Calculated properties

Compound	Symmetry	Functional	Remark	net spin moment [μB/atom]	experiment
monoclinic Ga$_2$O$_3$	Cc	HSE06 hybrid DFT	-	0.00	-
AgHgF3	R3c	r2SCAN meta-GGA	-	0.00	-
TlPbSe2	Pmmn	r²SCAN+rVV10	-	0.00	-
hexagonal Co$_5$Ni	P$\bar{6}$2m	r2SCAN meta-GGA	-	1.58	-
Na2C2O4	P21/c	r2SCAN meta-GGA	-	0.00	-
tetragonal In$_2$TeS$_4$	I4/m	r²SCAN+rVV10	-	0.00	-
trigonal Ti$_2$N	P$\bar{3}$1m	r2SCAN meta-GGA	-	0.00	-
beta-ScO(OH)	-	r²SCAN+rVV10	-	0.00	-
trigonal BaMg$_2$P$_2$	P$\bar{3}$m1	r2SCAN meta-GGA	-	0.00	-
orthorhombic CsDy$_2$Cu$_3$S$_5$	Cmcm	r²SCAN+rVV10	4f moments left out	0.00	-
Th3AsN3	R-3	r2SCAN meta-GGA	-	0.00	-
BaSi(PO4)2	C2/m	r2SCAN meta-GGA	-	0.00	-
orthorhombic Mn$_2$HfO$_6$	Pbcn	r²SCAN+U	-	0.00	-
trigonal UV$_2$O$_6$	P$\bar{3}$1m	r2SCAN meta-GGA	-	0.44	-
rhombohedral Th$_2$TiAl$_3$	R$\bar{3}$m	revTPSS	-	0.00	-
trigonal LiGdBr	P$\bar{3}$m1	r²SCAN+rVV10	-	0.00	-
cubic BaCd	Pm$\bar{3}$m	r2SCAN meta-GGA	-	0.00	-
monoclinic Ho$_2$Ir$_2$Be	C2/c	r2SCAN meta-GGA	4f moments left out	0.00	-
Dy4NiAl	F-43m	r2SCAN meta-GGA	4f moments left out	0.00	-
monoclinic CaMn$_3$V$_4$O$_{12}$	C2/m	r²SCAN+U	-	0.95	-
orthorhombic CaCl$_2$	Pnnm	r2SCAN meta-GGA	-	0.00	-
double perovskite Sr$_2$CrOsO$_6$	R$\bar{3}$	r2SCAN meta-GGA	-	0.00	saturation moment per atom 0.022 μB (polycrystal, 4.5 K, vibrating-sample magnetometry up to 35 T)
BaSi6ON8	Imm2	r2SCAN meta-GGA	-	0.00	-
Ba2CeMnO5	Cmc21	r²SCAN+U	-	0.00	-